First-principles data

Rb2GeF2Cl4 (I4/mmm), on the lattice of Cs2GeF2Cl4
functional: DFT (r2SCAN)
average nearest-neighbor distance: 2.426 Å
average Rb-site bond length (12 nearest neighbors): 3.595 Å

YVO4 (I41/amd)
functional: DFT (r2SCAN)
static dielectric constant ε0: 11.2
experiment: static permittivity 9.9 (polycrystal, microwave dielectric measurement)

ordered ZnSe0.8Te0.2 (#160)
functional: DFT-LDA
ΔHf: -0.59 eV atom⁻¹

RhGa2In (I-4m2)
functional: DFT (PBEsol)
volume: 16.3 Å³/atom

Zn2Si (#225)
functional: DFT (PBEsol)
volume: 16.4 Å³/atom

Ta5Fe (#123), biaxial ε∥ = +2.4%, (100) plane
functional: DFT-LDA
N(E) within ~0.2 eV of EF: 0.913 states/eV per atom
spin polarization around the Fermi energy: 4.23 %
largest local spin magnetic moment μ_spin: 0.518 Bohr magnetons

RbBa2SbO (P4/mmm), on the lattice of KBa2SbO
functional: hybrid DFT (HSE06)
calculated min. direct gap: 0.786 eV

Co4AlIn2Ge (#47), biaxial ε∥ = +3%, (001) plane
functional: DFT-LDA
total magnetic moment per atom: 0.25 μB per atom

YCuAu4 (#160)
functional: r²SCAN-L
N(E) within ~0.2 eV of EF: 0.544 states/eV per atom

ScV2Ga4 (#139)
functional: hybrid DFT (HSE06)
N(E) within ~0.2 eV of EF: 0.321 states/eV per atom

Ga2B4As3N3 (P3m1)
functional: DFT (PBEsol)
N(E) within ~0.4 eV of EF: 0.155 states/eV per atom

ScCu5 (#216)
functional: DFT (PBEsol)
remark: doubtful: two programs disagree under PBEsol
direction-averaged Drude plasma frequency: 3.617 eV

CdLa3O (Pm-3m), -1% uniaxial strain along [110]
functional: PET-MAD-S 1.6 (machine-learned potential)
volume: 25.5 Å³/atom

ordered K0.5Na0.5AgC2N2 (#10)
functional: DFT-LDA
remark: doubtful
effective mass of electrons: 0.67 m_e

Li2ScGaTe4 (#82)
functional: PET-OMat-S (machine-learned potential)
polycrystalline shear modulus in the Voigt-Reuss-Hill approximation: 8.01 GPa
VRH Young's modulus: 21.66 GPa
c11: 31.66 GPa
c12: 19.18 GPa
c13: 21.44 GPa
c33: 32.59 GPa

NbCoPdSi2 (#119)
functional: DFT (PBEsol)
total magnetic moment per atom: 0.05 μB per atom

PtCoGeSi (#31)
functional: vdW-DF-C09
N(E) within ~0.2 eV of EF: 0.237 states/eV per atom

Rb2SO2F4 (#139)
functional: DFT (r2SCAN)
static dielectric constant ε0: 5.5

ordered SrTa0.5Nb0.5F7 (#6), biaxial ε∥ = -1.5%, (001) plane
functional: r²SCANh
calculated min. direct gap: 6.565 eV

MgMoSe4 (P2/c)
functional: DFT (r2SCAN)
frequency of the lowest Γ-point optical mode (negative values denote imaginary frequencies): 30.49 cm⁻¹

Gd3GaC (#221)
functional: hybrid DFT (HSE06)
total magnetic moment per atom: 4.23 μB per atom

ordered Cd0.5Zn0.5S0.25Se0.75 (#156)
functional: Stillinger-Weber (force field)
bulk elastic modulus: 64 GPa

YCrF6 (#148), biaxial ε∥ = -3%, (0001) plane
functional: PET-OMat-S (machine-learned potential)
strain energy: 1.716 meV atom⁻¹
avg. in-plane stress (+ = tension): -0.440 GPa

W5Nb3 (#6)
functional: HSEsol
N(E) within ~0.2 eV of EF: 0.699 states/eV per atom